DFT results

Within rVV10, stibnite Sb2S3 in Pnma (+2% uniaxial strain along [001]) (remark: without LO-TO splitting) is found to have a highest optical phonon frequency at Γ of 315 cm^-1.

Within r2SCAN, MgCd2AsClI2 in Pm is found to have a first-shell ⟨d⟩ at the Cd site of 2.716 Å.

Within optB88-vdW, CuCa₂O₃ in #71 (remark: without LO-TO splitting) is found to have a highest optical phonon frequency at Γ of 625 cm^-1. In the lab, it shows a highest zone-centre phonon of 670 cm⁻¹ (powder, FTIR transmission).

Cs2RuO2Cl4 in I4/mmm was studied in r2SCAN, where its volume equals 29 Å3/atom.